DFT results

Compound; Space group; Case; Method; Remark; Result; expt.
HfPtS2Se2; P3m1; -; DFT-PBE; doubtful: it includes the strain energy of another functional's geometry; E_f -0.99 eV atom⁻¹; -
ordered Ge0.2Si0.8C; Imm2; -; PET-MAD-S 1.6 (machine-learned potential); without LO-TO splitting; highest optical phonon frequency at Γ 870 cm⁻¹; -
Sr2InTaO6; P4/mmm; -; DFT-PBE; -; volume 14.1 Å3/atom; Sr2InTaO6 (C2/m): volume 13.61 Å³/atom (diffraction)
ordered In0.5Al0.5As0.5Sb0.5; Pmm2; +1% isotropic strain within the (001) plane; PET-MAD-S 1.6 (machine-learned potential); -; lowest Γ-point phonon frequency excluding acoustic modes (imaginary reported as negative) 59.41 cm⁻¹; -
Co3NiSi8; C2/m; +0.5% isotropic strain within the (001) plane; DFT-PBEsol; -; volume 12.6 Å3/atom; -
MgCd2ZnS4; P3m1; -; PBE0; -; computed band gap 3.41 eV; -
CoRu; P4/nmm; -; DFT-PBEsol; -; volume 11.9 Å3/atom; -
In2AlSb3; P3m1; -; HSE06@PBE; -; computed Eg^dir 0.797 eV; -
gallium(III) nitride; -; lattice parameters set to AlN values; DFT-PBE; -; "Voigt–Reuss–Hill shear modulus 103.9 GPa; VRH Young's modulus 274.8 GPa; c11 409.2 GPa; c12 202.8 GPa; c13 163.3 GPa"; "unstrained GaN (P63mc): shear modulus 123 GPa (isotropic average of measured elastic constants), Young's modulus 294 GPa, C11 390 GPa (298 K), C12 145 GPa (single crystal, 300 K); unstrained GaN (wurtzite, P63mc): C13 106 GPa"
LaYPt4Ga4; P4mm; +2% equibiaxial strain in (001), other strain components zero; PET-OMat-S (machine-learned potential); -; "elastic strain energy 10.29 meV/atom; average of the two in-plane principal stresses (tension taken as positive) 4.059 GPa"; -
ordered Cd0.5Zn0.5Al2O4; F-43m; -; revTPSS; -; computed band gap 3.07 eV; -
chromium monoboride; Cmcm; -; DFT-PBEsol; -; "electronic DOS in a window of about ±0.2 eV centered on the Fermi energy 0.669 states/eV per atom; mean Fermi velocity ⟨vF⟩ 3.397 10⁵ m/s"; -
ZnIn2GeO6; P-6m2; -; MACE-MPA-0 (machine-learned potential); -; volume 12.5 Å3/atom; -
Sc8O8STe3; P4/mmm; lattice parameters set to Y8O8STe3 values; DFT-PBEsol; -; "average distance from each atom to its closest neighbor 2.400 Å; mean bond length between the Sc site and its 4 nearest neighbours 2.140 Å"; -
AgBeSb; P6_3mc; -; DFT-PBEsol; -; "ρ_calc 6.896 g/cc; average distance from each atom to its closest neighbor 2.461 Å; lattice parameter a 4.359 Å; unit-cell parameter c 6.984 Å; mean bond length between the Ag site and its 14 nearest neighbours 3.294 Å"; -
ordered MoSe1.25Te0.75; P3m1; +2.4% isotropic strain within the (0001) plane; PBE+D3(BJ); -; volume 22.0 Å3/atom; -
ordered Ge0.5Si2.5N4; Pm; -1.2% isotropic strain within the (001) plane; GFN1-xTB (tight binding); -; computed band gap 3.99 eV; -
scandium triiodide; P-31m; -; DFT-PBE; -; computed Eg^dir 2.055 eV; -
LuScTaNbO8; P2; +1.5% biaxial strain in the (010) plane; SevenNet-l3i5+D3(BJ) (machine-learned potential); -; volume 12.3 Å3/atom; -
Ga5InN6; P3m1; +0.5% isotropic strain within the (0001) plane; DFT-PBE; -; "orientationally averaged effective hole mass (harmonic average) 0.484 m_e; elastic strain energy 0.648 meV/atom; average of the two in-plane principal stresses (tension taken as positive) 1.686 GPa"; -
Pb3C2Ge; P3m1; -; DFT-PBE; -; volume 23.6 Å3/atom; -
SnSi2Ge3; P3m1; -; DFT-PBE; -; volume 24.4 Å3/atom; -
aluminum antimonide; -; +3% equibiaxial strain in (110), other strain components zero; PET-MAD-S 1.6 (machine-learned potential); -; "elastic strain energy 19.58 meV/atom; average of the two in-plane principal stresses (tension taken as positive) 3.337 GPa"; -
VWCN; R3m; ε_[0001] = -2%, uniaxial; SevenNet-0 (machine-learned potential); -; volume 9.8 Å3/atom; -